Calculated properties

With GGA-PBE, we obtain for SnGe6C (Pm, monoclinic) a V/N of 22.2 Å³/atom.

With DFT-LDA, we obtain for GaAl5P3Sb3 (Cm) (+2% uniaxial strain along [010]) an E(ε) − E(0) of 2.592 meV/atom and a uniaxial tensile stress (negative in compression) of 1.778 GPa.

With PBE0, we obtain for cuprous chromite (R-3m, rhombohedral) (remark: not the ground state) a highest spin magnetic moment among all atomic sites of 2.898 Bohr magnetons. As measured, it has an ordered moment of 2.8 μB (for Cr, give or take 0.2, the largest moment of an elliptical helix, at 5 K, by neutron diffraction, on a single crystal).

With GGA-PBE, we obtain for NiBr3 (R-3, rhombohedral) a total magnetic moment per atom of 0.25 Bohr magnetons per atom.

With GGA-PBE, we obtain for an atomically thin sheet of CoClBr (remark: doubtful) an electron affinity χ of 5.49 eV.

With r²SCAN, we obtain for MoNi2Al (Fm-3m, cubic) an elastic stiffness coefficient c44 of 109.7 GPa and an isotropic Poisson ratio (VRH) of 0.389.

With LAK, we obtain for TiPtSi2 (Pmn21, orthorhombic) ((001) in-plane biaxial strain of +3%) a DOS within ~0.2 eV of EF of 0.336 states/eV per atom.

With GGA-PBEsol, we obtain for Ca3Ag3P2As (P-6) (remark: without LO-TO splitting) a highest-frequency Γ mode without LO–TO splitting of 268 cm-1.